First-principles data

crystal, symmetry, system, method, remark, result, measured
ZnCd2SSe2, "Cmc2_1, #36", uniaxially strained by -1.2% along [100], HSE06, -, "theoretical smallest valence-to-conduction band gap at the same k-point 1.958 eV; strain energy 0.774 meV atom⁻¹; uniaxial stress (+ tensile, − compressive) -0.710 GPa", -
A15 Nb3Si, -, -1.5% equibiaxial strain in (001), OFR2, -, volume per atom 16.0 Å^3/atom, unstrained Nb3Si (Pm-3m): volume 18.79 Å³/atom (diffraction)
CuNb5, "P4/mmm, #123", -, HSE06, without LO-TO splitting, highest phonon wavenumber at q = 0 (without LO–TO splitting) 232 cm⁻¹, -
CdTi4SiC2, "P-6m2, #187", at the lattice parameters of Ti4InSiC2, LDA, -, N(E) within ~0.2 eV of EF 0.456 states/eV per atom, -
trigonal Se, P3121, -, r2SCAN+D3(BJ), -, theoretical energy band gap 1.11 eV, "band gap 1.74 eV (hexagonal, 300 K)"
AgAl3In2Se8, P-4, -, HSE06, -, E_f -0.81 eV atom⁻¹, -
Cs5AuO2Te, P4/mmm, -, revTPSS, doubtful, hole effective mass (harmonic mean over directions) 1.859 m_0, -
Na2PdO3, C2/m, -, PBEsol, without LO-TO splitting, highest phonon wavenumber at q = 0 (without LO–TO splitting) 544 cm⁻¹, -
SnSrS3, "Cmcm, #63", -, r²SCAN, -, transverse wave speed cT in a polycrystalline solid 2.802 km/s; Debye temperature ΘD from the average sound velocity 326.0 K, -
Cu3Pt2Co, "Pmmm, #47", +1% equibiaxial strain in (001), PBEsol, -, N(E) within ~0.2 eV of EF 0.731 states/eV per atom; spin polarisation near the Fermi level -47.85 %; maximum local spin moment 1.868 μB; orbital magnetic moment μL of the most magnetic species 0.023 μB; strain energy 2.604 meV atom⁻¹; average in-plane stress (σxx + σyy)/2 (tensile > 0) 3.426 GPa, -
NaHSe (sodium hydroselenide), "C2/m, #12", -, RPA@r2SCAN, doubtful: it includes the strain energy of another functional's geometry, E_f -0.66 eV atom⁻¹, NaHSe (phase not stated): formation enthalpy -27.8 kcal/mol (298 K)
Zn4CoMn5, "P4/mmm, #123", -, PBEsol, -, net magnetic moment μ 1.60 μ_B/atom, -